Calculated properties

At the vdW-DF-cx level, CaCo$_{2}$SiGe [I4mm] shows a near-Fermi-level density of states (DOS, window half-width ≈ 0.2 eV) of 0.435 states/eV per atom.

According to r²SCAN+SOC, Mg$_{3}$Ti$_{2}$Ru [P4/mmm] has a formation energy per atom of -0.15 eV/atom.

At the DD-PBE0 level, rhombohedral selenium [R$\bar{3}$] (under 4 GPa) shows a computed band gap of 1.41 eV. Experiment gives Se (rhombohedral (Se6 rings), R-3) at ambient pressure a band gap of 1.9 eV.

At the DFT-HSE06 level, CaCl2-type GeO2 [Pnnm] (at 4.5 GPa) shows an atomic volume of 9.1 Å^3/atom. Experiment gives GeO2 (P42/mnm) at ambient pressure a volume of 9.20 Å³/atom (diffraction).

According to DFT-HSE06, Zr$_{2}$MoAu [Fm$\bar{3}$m] has a near-Fermi-level density of states (DOS, window half-width ≈ 0.2 eV) of 0.727 states/eV per atom and a mean Fermi speed of 4.122 10⁵ m/s.

According to rVV10, VTi$_{2}$Se$_{4}$Te$_{2}$ [C2/m] has a compression modulus of 36 GPa.

According to DFT (LDA), ZnBiI [Cmcm] (+0.8% [001] uniaxial strain) (remark: without LO-TO splitting) has a top zone-centre optical mode of 198 cm⁻¹.

According to SevenNet-0 (machine-learned potential), SnZnO$_{2}$ [I4$_{1}$/amd] has an atomic volume of 13.6 Å^3/atom.

According to DFT-PBEsol, Ba2OBrI [No. 12] has a formation energy per atom of -2.43 eV/atom.

At the PET-OMAD-S+D3(BJ) (machine-learned potential) level, tellurium disulfide (TeS$_{2}$) [C2] (+3.6% (100) biaxial strain) (remark: doubtful: it relaxed to a cell whose proportions differ from the given one's by over 8%) shows an atomic volume of 22.3 Å^3/atom.

At the DFT-r2SCAN level, Mg$_{4}$ClF$_{7}$ [Pm] (remark: doubtful: two programs disagree under PBEsol) shows an atomic volume of 13.7 Å^3/atom.

At the DFT (LDA) level, HfTi$_{2}$GeO$_{8}$ [Imm2] shows a computed band gap of 1.42 eV.

At the DFT-HSE06 level, In3AlBi4 [P-4m2] shows a computed band gap of 0.00 eV.

According to DFT (LDA), Sr$_{3}$AlO [Pm$\bar{3}$m] (lattice parameters set to Sr$_{3}$InO values) (remark: without LO-TO splitting) has a top zone-centre optical mode of 250 cm⁻¹.

According to HSE06+D3(BJ), NbSnS2Se2 [P-3m1] has a second-order elastic constant C$_{33}$ of 55.13 GPa, a second-order elastic constant C$_{44}$ of 21.67 GPa and an isotropic Poisson ratio (VRH) of 0.221.

At the WC level, LuAuSSe [R-3m] shows a direction-averaged hole mass m$_{h}$ (harmonic mean) of 0.899 m₀.